revPBE+D3 predicts that monoclinic In6S7 [P2_1/m] has a lattice parameter a of 9.063 Å, a b lattice parameter of 3.873 Å, a cell parameter along the c axis of 16.964 Å and a crystallographic angle β of 101.49 °. As measured, it has a = 9.088 Å (on the paper's own axes).

PBE0 gives chalcopyrite ZnGeP2 [I-42d] a lattice parameter a of 5.470 Å and a cell parameter along the c axis of 10.725 Å. As measured, ZnGeP2 (I-42d) has a = 5.465, c = 10.771 Å (chalcopyrite, 298 K).

r2SCAN+D3 predicts that monoclinic Re4Si7 [Cm] has a lattice parameter a of 23.038 Å, a b lattice parameter of 3.127 Å, a cell parameter along the c axis of 8.258 Å and a crystallographic angle β of 92.73 °.

PBE0 gives ThCr2Si2-type BaPd2As2 [I4/mmm] a lattice parameter a of 4.495 Å and a cell parameter along the c axis of 10.343 Å. In the lab, it shows a = 4.489, c = 10.322 Å (ThCr2Si2-type tetragonal, single crystal, 300 K, powder X-ray diffraction).